First-principles data

[PBEsol] BiInRb₂Br₄Cl₂ (#1): directional harmonic mean hole mass ⟨1/mh*⟩⁻¹ = 0.195 m0, Voigt–Reuss–Hill shear modulus = 4.80 GPa, VRH-averaged elastic modulus E = 13.02 GPa, maximum phonon frequency at Γ (simulation cell) = 214.6 cm-1, mixing energy relative to Rb₂InBiCl₆ and Rb₂InBiBr₆ in the R3 structure = 0.790 meV atom⁻¹, Poisson's ratio νH in the Hill approximation = 0.357
[r²SCAN] K₃CsSe₂ (#115): volume per atom = 41.2 Å³/atom
[ωB97X] Cu2CdGeTe4 (I-42m): volume per atom = 29.2 Å³/atom
[revTPSS] L10 AuCu (P4/mmm), -0.8% uniaxial strain along [001] (remark: doubtful: the k-mesh, or the interpolation on it, may be too coarse): elastic strain energy = 0.587 meV atom⁻¹, uniaxial stress (tension positive) = -0.814 GPa
[r²SCAN] Sn₂Pd (#58): density of states within about 0.2 eV of the Fermi energy = 0.410 states/eV per atom
[PET-OMAD-S (machine-learned potential)] MgY2Al (Fm-3m): volume per atom = 24.2 Å³/atom
[PBEsol] TaPO₅ (#129): volume per atom = 11.9 Å³/atom; vs lab value: TaPO5 (P21/c): volume 14.08 Å³/atom (diffraction)
[HSE06] VMgO₂ (#12): volume per atom = 9.6 Å³/atom